GGA-PBEsol run on strontium lanthanum gallium oxide (SrLaGaO4) [I4mm, #107], biaxially strained by -0.75% in the (110) plane finished: total energy per atom referenced to zero strain = 1.519 meV atom⁻¹, direction-averaged in-plane stress σ_ip (positive for tension) = -2.180 GPa
HSEsol run on monoclinic GaAlO3 [C2/m, #12], -1.6% uniaxial strain parallel to [100] finished: calculated band gap = 5.20 eV; vs measured: GaAlO3 (alloy, R-3c): band gap = 6.45 eV (film, XPS energy-loss onset)
PBE0@PBE run on NaCl-type SrTe finished: calculated minimum vertical band gap = 4.025 eV; vs measured: smallest direct gap = 3.6 eV (optical spectroscopy)
GGA-PBEsol run on strontium hafnium zirconium oxide (Sr2HfZrO6) [Fm-3m, #225] (remark: doubtful) finished: hole effective mass m_h* harmonically averaged over directions = 1.245 mₑ
EAM (force field) run on intermetallic Fe4Pt5Ni7 [P-4m2, #115], sheared by +3% between the [100] and [001] axes finished: total energy per atom referenced to zero strain = 3.033 meV atom⁻¹, shear stress component = 2.732 GPa
GGA-PBEsol run on TiWO5 [I4mm], at 8 GPa finished: cell volume per atom = 16.3 Å³/atom
GGA-PBEsol run on Hf3P2S3 [P-62m, #189], +3.6% uniaxial strain parallel to [11-20] finished: lattice parameter a = 7.015 Å, lattice parameter c = 3.479 Å, density ρ = 7.586 g/cm³, mean distance to the closest neighbouring atom = 2.535 Å, d_min(P–first shell) = 2.756 Å, longest P–X distance (X = first-shell neighbor) = 2.823 Å
GGA-PBEsol run on molybdenum titanium carbide (MoTiC2) [P3m1, #156] finished: electronic density of states near the Fermi level (within about 0.2 eV) = 0.505 states/eV per atom
GGA-PBEsol run on barium strontium zirconium oxide (BaSrZr2O6) [Pmm2, #25], +3% uniaxial strain parallel to [001] finished: conduction-band effective mass = 0.60 mₑ
HSE06 run on B1 LiCl finished: calculated band gap = 7.87 eV; vs measured: band gap = 9.4 eV (rock salt, mostly low-temperature values)
LDA run on Ta2Nb4C3N3 [P3m1, #156] finished: electronic density of states near the Fermi level (within about 0.4 eV) = 0.383 states/eV per atom
MACE-MPA-0 (machine-learned potential) run on In5AlP4As2 [P3m1, #156], biaxially strained by -3% in the (0001) plane finished: total energy per atom referenced to zero strain = 21.25 meV atom⁻¹, direction-averaged in-plane stress σ_ip (positive for tension) = -4.445 GPa
GGA-PBEsol run on Heusler VFe2Si finished: magnetic moment = 0.20 μB/atom
LAK run on titanium vanadium oxide (TiVO4) [P-421m, #113], biaxially strained by +1.5% in the (001) plane finished: magnetic moment = 0.17 μB/atom
MACE-MPA-0 (machine-learned potential) run on ordered K1.5Li1.5Bi [P-6m2, #187] finished: formation energy per atom = -0.27 eV/atom
r²SCAN run on GeC [F-43m, #216], using the SiC cell parameters (remark: doubtful) finished: calculated minimum vertical band gap = 5.170 eV